Simulation summary

Crystal & Symmetry & System & Functional & Remark & Result & experimental value \\
\hline
zinc-blende BeS & No. 216 & electron transport & PBEsol on HSE06 bands & - & energy of the highest-frequency phonon mode 83 meV & - \\
Ba$_2$SrSeO$_6$ & No. 225 & hole carriers & HSE06 + SOC & - & S (900 K, doping 1e+18 cm⁻³) 867 uV/K; S (900 K, doping 1e+19 cm⁻³) 669 uV/K; S (900 K, doping 1e+20 cm⁻³) 470 uV/K; S (900 K, doping 1e+21 cm⁻³) 272 uV/K & - \\
MnCo$_5$Ga$_4$ & No. 123 & - & DFT-r2SCAN & - & mean Mn on-site force constant 190 N/m; mean Co on-site force constant 153 N/m; mean Ga on-site force constant 162 N/m & - \\
Ba$_2$AuInO$_4$ & No. 123 & - & DFT-r2SCAN & - & computed direct band gap 2.30 eV; computed energy gap including spin-orbit interaction 2.08 eV & - \\
Ba5Y2Al2ZrO13 & P63/mmc & - & DFT-r2SCAN & has imaginary modes & minimum phonon frequency (negative if imaginary) -117 cm^-1; ω$_{max}$ 1019 cm^-1 & - \\
Mg$_2$TeO$_5$ & No. 15 & at 300 K & DFT-r2SCAN & - & 100 × F$_{cubic}$/F$_{harmonic}$ at classical thermal displacements 13; percent 4-phonon contribution to τ⁻¹ of heat-carrying phonons 5; percentage of lattice thermal conductivity from wave-like tunnelling 5 & - \\
La2CuPdO6 & R-3 & - & DFT-r2SCAN & has imaginary modes; without LO-TO splitting & highest phonon wavenumber at q = 0 (without LO–TO splitting) 574 cm^-1 & - \\
WCl$_4$ & No. 2 & - & r²SCAN+U+rVV10 and HSE06 & - & static dielectric constant 6.2 & - \\
ZnIrTaO6 & P42nm & at 300 K & DFT-r2SCAN & - & upper cut-off frequency enclosing 50% of the integrated spectral thermal conductivity κ(ω) 60 cm^-1; upper cut-off frequency enclosing 90% of the integrated spectral thermal conductivity κ(ω) 173 cm^-1 & - \\
Cs2Al2As2O7 & Imm2 & - & DFT-r2SCAN & - & elastic modulus c$_{44}$ 11.8 GPa; elastic modulus c$_{55}$ 30.8 GPa; elastic modulus c$_{66}$ 18.7 GPa & - \\
K2SrNi(NO2)6 & Fm-3 & - & r²SCAN+U & - & 1D u$_{rms}$(K) at 0 K 0.073 Å; 1D u$_{rms}$(Sr) at 0 K 0.042 Å; 1D u$_{rms}$(Ni) at 0 K 0.043 Å; 1D u$_{rms}$(N) at 0 K 0.060 Å; 1D u$_{rms}$(O) at 0 K 0.074 Å & - \\
Ga2SiSe & I-42d & - & HSE06 + SOC & - & S$_{undoped}$(900 K) -364 uV/K & - \\
Cs$_2$HPO$_4$·2H$_2$O & No. 14 & - & DFT-r2SCAN & - & rms displacement u$_{rms}$ of Cs along [100] at T = 298 K 0.173 Å; root mean square displacement (RMSD) of Cs along the crystallographic b axis at 298 K 0.148 Å; root-mean-square displacement of cesium along the c axis at 298 K 0.174 Å; rms displacement u$_{rms}$ of H along [100] at T = 298 K 0.195 Å; root mean square displacement (RMSD) of H along the crystallographic b axis at 298 K 0.185 Å; root-mean-square displacement of hydrogen along the c axis at 298 K 0.201 Å & - \\
Y2CrO6 & C2/c & holes & r²SCAN + SOC & - & S (600 K, doping 1e+18 cm⁻³) 829 uV/K; S (600 K, doping 1e+19 cm⁻³) 630 uV/K; S (600 K, doping 1e+20 cm⁻³) 432 uV/K; S (600 K, doping 1e+21 cm⁻³) 234 uV/K & - \\
CaIn$_2$P$_2$ & No. 194 & - & DFT-r2SCAN & - & fixed-lattice dE_CBM/dT at 300 K -0.20 meV/K; zero-point renormalization of the conduction band minimum at fixed lattice parameters -35 meV; conduction band edge shift at 300 K (fixed lattice) -76 meV & - \\
LaMnCrO$_6$ & No. 163 & - & r²SCAN+U and HSE06 & - & static dielectric constant 28.9 & - \\
ordered W$_{0.5}$Mo$_{0.5}$Te$_{1.5}$Se$_{0.5}$ & No. 156 & - & r²SCAN+rVV10 & - & root-mean-square displacement of tungsten along the c axis at 298 K 0.069 Å; rms thermal displacement of W atoms normal to the c axis at 298 K 0.074 Å; root-mean-square displacement of molybdenum along the c axis at 298 K 0.068 Å; rms thermal displacement of Mo atoms normal to the c axis at 298 K 0.076 Å; root-mean-square displacement of tellurium along the c axis at 298 K 0.075 Å; rms thermal displacement of Te atoms normal to the c axis at 298 K 0.079 Å & - \\
Y$_5$N & No. 166 & - & DFT-r2SCAN & without LO-TO splitting & highest phonon wavenumber at q = 0 (without LO–TO splitting) 367 cm^-1 & - \\
Ag5BiF8 & I-4m2 & - & DFT-r2SCAN & - & largest linear electro-optic coefficient 0.56 pm/V; maximum n³r 4.14 pm/V; maximum electro-optic figure of merit n³r/ε (ε along the field) 0.35 pm/V & - \\
Ruddlesden–Popper Na$_2$Gd$_2$Ti$_3$O$_{10}$ & - & - & DFT-r2SCAN & has imaginary modes & minimum phonon frequency (negative if imaginary) -271 cm^-1; ω$_{max}$ 929 cm^-1; frequency of the highest longitudinal optical (LO) mode at the Γ point 903 cm^-1 & - \\
CrVO4-type FePO$_4$ & - & at 300 K & r²SCAN+U & - & κ$_{ph}$ 8.8 W/mK; κ$_{lat}$ without phonon-isotope scattering 8.8 W/mK; phonon thermal conductivity for a grain size of 100 nm 6.0 W/mK; lattice heat diffusivity 3.5 mm²/s; isochoric heat capacity Cv 2.50 MJ/(m³ K); anharmonic linewidth/frequency (heat-capacity-weighted, %) 2.1 & - \\
m-ZrO$_2$ & - & electron transport & HSE06 + SOC & - & S (900 K, doping 1e+18 cm⁻³) -747 uV/K; S (900 K, doping 1e+19 cm⁻³) -549 uV/K; S (900 K, doping 1e+20 cm⁻³) -352 uV/K; S (900 K, doping 1e+21 cm⁻³) -169 uV/K & - \\
Co$_2$GeO$_4$ & No. 166 & - & r²SCAN+U and PBEsol+U & - & static dielectric constant 10.4 & Co2GeO4 (Fd-3m): static permittivity = 10.08 (polycrystal, kHz capacitance) \\
Ca3Si3O8(OH)2 & P-1 & holes & r²SCAN + SOC & The holes are so heavy that they may hop rather than move in bands, which the calculation assumes & S (600 K, doping 1e+18 cm⁻³) 730 uV/K; S (600 K, doping 1e+19 cm⁻³) 532 uV/K; S (600 K, doping 1e+20 cm⁻³) 333 uV/K; S (600 K, doping 1e+21 cm⁻³) 133 uV/K & - \\
Ba$_2$CuO$_2$Se & No. 123 & at 600 K & DFT-r2SCAN & - & a-axis lattice thermal conductivity 2.3 W/mK; b-axis lattice thermal conductivity 2.3 W/mK; c-axis lattice thermal conductivity 1.2 W/mK & - \\
RbAsO$_2$ & No. 57 & - & DFT-r2SCAN & - & frequency of the most intense IR-active phonon 487 cm^-1; integrated molar absorption coefficient of the strongest IR band 543 km/mol; total integrated IR intensity 1876 km/mol; highest polar LO phonon frequency 856 cm^-1 & - \\
BaSi2As2 & P42mc & - & r²SCAN+rVV10 & without LO-TO splitting & highest phonon wavenumber at q = 0 (without LO–TO splitting) 458 cm^-1 & - \\
SrLaAlO$_4$ & No. 107 & - & DFT-r2SCAN & - & 1D u$_{rms}$(Sr) at 298 K 0.067 Å; 1D u$_{rms}$(La) at 298 K 0.063 Å; 1D u$_{rms}$(Al) at 298 K 0.062 Å; 1D u$_{rms}$(O) at 298 K 0.076 Å & - \\
Ca2CrVO6 & P21/c & - & DFT-HSE06 & - & high-frequency dielectric constant 6.11; optical index n 2.47; birefringence 0.031; optical reflectivity at photon energies below E$_g$ 0.180; optical polarizability 16.0 Å³ per formula unit & - \\
CaIr(BO3)2 & R-3 & at 300 K & DFT-r2SCAN & - & wavenumber below which modes carry 50% of the heat in a polycrystal with 100 nm grains 98 cm^-1; wavenumber below which modes carry 90% of the heat in a polycrystal with 100 nm grains 224 cm^-1 & - \\
KInP$_2$O$_7$ & No. 14 & - & DFT-r2SCAN & - & potassium phonon band centre 108 cm^-1; indium phonon band centre 177 cm^-1; phosphorus phonon band centre 646 cm^-1; oxygen phonon band centre 512 cm^-1 & - \\
GdTa$_3$O$_9$ & No. 11 & - & DFT-r2SCAN & - & atomic volume 12.6 Å³/atom & - \\